Measurements on Ba3Lu4O9 (R3) find a band gap of 5.64 eV (powder, diffuse reflectance). Calculations on Ba<sub>3</sub>Lu<sub>4</sub>O<sub>9</sub> (R3) with HISS+SOC yield a calculated bandgap of 5.7 eV.
Calculations on ordered ScSe<sub>0.5</sub>S<sub>0.5</sub> (R3m) with AM05 yield a N(E) within ~0.4 eV of E<sub>F</sub> of 0.359 states/eV per atom.
With PBEsol+U, we obtain for ZnFeP<sub>2</sub>O<sub>7</sub> (P1) a magnetization M of 0.4 μB per atom.
Calculations on LaAlSe<sub>2</sub> (P2<sub>1</sub>/m) with HSE12 yield a calculated bandgap of 1.4 eV.
With r²SCAN, we obtain for ε1-Cu3Ge (Pmmn) (+0.75% biaxial strain in the (001) plane) a longest Ge–neighbour distance in the first coordination sphere of 2.652 Å and an out-of-plane strain normal to (001) of -0.884 %.
Calculations on ordered Al<sub>0.5</sub>Ga<sub>0.5</sub>N (Pmc2<sub>1</sub>) with HSE06 (remark: doubtful: it includes the strain energy of another functional's geometry) yield an energy of mixing ΔE<sub>mix</sub> (reference states: AlN and GaN, both in space group P63mc) of 2.898 meV atom⁻¹.
With MACE-MPA-0 (machine-learned potential), we obtain for Hf<sub>3</sub>TiC<sub>2</sub>N<sub>2</sub> (Pmm2) a frequency of the lowest Γ-point optical mode (negative values denote imaginary frequencies) of 110.5 cm⁻¹.
Calculations on Ba2GaNbO6 (Fm-3m) (-1.5% biaxial strain in the (111) plane) with r²SCAN yield a frequency of the lowest Γ-point optical mode (negative values denote imaginary frequencies) of 130.0 cm⁻¹, a mean clamped-ion dielectric constant of 4.706, a directionally averaged long-wavelength refractive index of 2.169 and a n<sub>e</sub> − n<sub>o</sub> of 0.012.